Simulation summary

- chalcopyrite Ga₂AsP in I4̄2d, tetragonal, start: r²SCAN: GW (G₀W₀@r2SCAN) theoretical band gap 2.14 eV; vs measured: Ga2AsP (alloy, F-43m): band gap 2.0 eV (300 K)
- LiLu₂NbO₆ in R3, rhombohedral: HSE06 theoretical band gap 5.77 eV
- Li2MgTiO4 in I-4m2: GW (G₀W₀@HSE06) theoretical band gap 4.48 eV
- BaMg₂Sb₂ in P3̄m1, trigonal: HSEsol theoretical band gap 1.31 eV
- VMn₂FeP₄ in Cc, monoclinic: r2SCAN theoretical band gap 0.00 eV
- GaAlS3 in Cc: r2SCANh theoretical band gap 3.43 eV
- Cs₂SeCl₆ in Fm3̄m, cubic: HSE06 theoretical band gap 3.28 eV
- chalcopyrite CuBSe2 in I-42d: PBE theoretical band gap 1.49 eV
- TaOI2 in C2/m: HSE06 theoretical band gap 1.70 eV
- LiCoWCl₆ in P2, monoclinic: r2SCAN+U theoretical band gap 3.25 eV
- CaTm₂Se₄ in P2/m, monoclinic: HSE06 (remark: 4f levels left out) theoretical band gap 1.89 eV
- NaYSe₂ in R3̄m, rhombohedral: HSE06 theoretical band gap 2.68 eV
- Th₂NiBi₂F₂ in P4̄m2, tetragonal: HSE06 theoretical band gap 0.00 eV
- GaAl₂N₃ in Cm, monoclinic: HSE06 theoretical band gap 4.72 eV; vs measured: GaAl2N3 (alloy, P63mc): band gap 4.87 eV (film, optical transmittance and reflectance)
- MgSn₂F₆ in R3, rhombohedral: DD-r2SCANH with spin-orbit coupling theoretical band gap 6.69 eV
- Rb₂Au₂Sb in P3̄m1, trigonal: HSE06 theoretical band gap 1.80 eV
- Rb₂Mo₃AuAs₃ in P2₁/m, monoclinic: HSE06 theoretical band gap 0.00 eV
- Ba₂Sr₃O₅ in I4/mmm, tetragonal: r2SCAN+rVV10 theoretical band gap 2.49 eV
- CaIn₂S₄ in R3̄m, rhombohedral: HSE06 theoretical band gap 1.57 eV; vs measured: CaIn2S4 (Fd-3m): band gap 1.98 eV
- LiPbLuO₄ in Imma, orthorhombic: HSE06 theoretical band gap 2.61 eV
- Ni₂VSn in I4/mmm, tetragonal: r2SCAN theoretical band gap 0.00 eV
- TaNSe in Pmmn, orthorhombic: HSE06 theoretical band gap 0.67 eV
- TeOF2 in P21: HSE06 theoretical band gap 5.69 eV
- Cs₃LiAg₂Bi₂ in C2/m, monoclinic: HSE06 theoretical band gap 1.58 eV
- Fe₂BeB₂ in P4/mbm, tetragonal: r2SCAN theoretical band gap 0.00 eV
- Cs₅AuSe₂ in P4/nmm, tetragonal: r2SCAN theoretical band gap 1.90 eV
- Hg₂TeSe in P3₂21, trigonal: HSE06 theoretical band gap 1.08 eV
- Rb2NaAu3As2 in P21/m: HSE06 theoretical band gap 1.23 eV
- WOCl₃ in P4̄2₁m, tetragonal: HSE06 theoretical band gap 1.43 eV
- SrP₂N₄ in C2, monoclinic: r2SCAN theoretical band gap 4.46 eV
- NdTaO₄ in C2/c, monoclinic: HSE06 (remark: 4f levels left out) theoretical band gap 5.82 eV
- brannerite-type CuV₂O₆ in C2/m, monoclinic: r2SCAN theoretical band gap 1.22 eV